{"compound": "CsMg4PAs2", "space_group": "P4/mmm, no. 123", "method": "PBEsol", "compression modulus [GPa]": 30}
{"compound": "Ti3Au2", "space_group": "I4/mmm", "method": "SevenNet-l3i5 (machine-learned potential)", "remark": "doubtful: it relaxed to a cell whose proportions differ from the given one's by over 8%", "stiffness matrix element C44 [GPa]": 44.61, "polycrystalline Poisson's ratio ν (Hill average)": 0.370, "isotropic aggregate VP [km/s]": 3.812, "speed of sound (shear waves, polycrystal) [km/s]": 1.731, "Debye temperature ΘD from the average sound velocity [K]": 225.1}
{"compound": "Lu2Pd2Si (lutetium palladium silicide)", "space_group": "Immm, no. 71", "method": "PBEsol", "enthalpy of formation [eV atom⁻¹]": -0.90}
{"compound": "ordered PbS0.25Se0.5Te0.25", "space_group": "R3m, no. 160", "system": "(11-20)-plane biaxial strain: +3%, cell clamped out of plane", "method": "PET-OMat-S (machine-learned potential)", "ΔE vs. the undeformed cell [meV per atom]": 11.93, "mean in-plane stress σ∥ (positive = tensile) [GPa]": 1.843}
{"compound": "CaPb2MoO6 (calcium lead molybdenum oxide)", "space_group": "C2/m, no. 12", "method": "PBEsol", "volume per atom [Å^3/atom]": 13.9}
{"compound": "Au3Ga", "space_group": "Pm-3m", "method": "MS2", "average DOS within approximately ±0.4 eV of the Fermi level [states/eV per atom]": 0.376}
{"compound": "Zr2N2O", "space_group": "I4/mmm, no. 139", "method": "PBEsol", "remark": "doubtful: it relaxed to a cell whose proportions differ from the given one's by over 8%", "static dielectric constant ε0": 14.9}
{"compound": "SrZn2InSi (strontium zinc indium silicide)", "space_group": "I4mm, no. 107", "method": "OFR2", "average DOS within approximately ±0.2 eV of the Fermi level [states/eV per atom]": 0.232}
{"compound": "AuAlSe2 (gold aluminum selenide)", "space_group": "C2/c, no. 15", "method": "PBEsol", "directionally averaged hole effective mass (harmonic mean) [m_e]": 0.423, "G_Hill [GPa]": 26.64, "Hill-averaged Young's modulus [GPa]": 70.36, "highest Γ-point phonon frequency of the simulation cell [1/cm]": 368.1, "polycrystalline Poisson's ratio ν (Hill average)": 0.320, "isotropic aggregate VP [km/s]": 3.721}
{"compound": "Mg-In-Bi compound MgInBi", "space_group": "F-43m, no. 216", "method": "HSE06", "enthalpy of formation [eV atom⁻¹]": -0.12}
{"compound": "Mg-Lu-Cu compound MgLuCu2", "space_group": "Fm-3m, no. 225", "method": "WC", "enthalpy of formation [eV atom⁻¹]": -0.18}
{"compound": "rhombohedral As2Te3", "system": "-1.6% equibiaxial strain in (0001)", "experiment": "unstrained As2Te3 (C2/m): volume 28.35 Å³/atom (300 K, diffraction)", "method": "LDA", "volume per atom [Å^3/atom]": 26.2}
{"compound": "MgGa2SnN4 (magnesium gallium tin nitride)", "space_group": "I-42m, no. 121", "method": "PET-OMAD-S (machine-learned potential)", "volume per atom [Å^3/atom]": 12.6}
{"compound": "Ca4As2HBr", "space_group": "R-3m, no. 166", "method": "rSCAN", "calculated VBM–CBM gap [eV]": 1.74}
{"compound": "ZnCdHfO4 (zinc cadmium hafnium oxide)", "space_group": "Amm2, no. 38", "method": "r2SCAN", "remark": "doubtful", "directionally averaged hole effective mass (harmonic mean) [m_e]": 1.729}
{"compound": "Co-Cu-Al compound Co2CuAl", "space_group": "Fm-3m, no. 225", "method": "r2SCAN", "remark": "without LO-TO splitting", "maximum zone-center phonon frequency (no LO-TO splitting) [1/cm]": 348}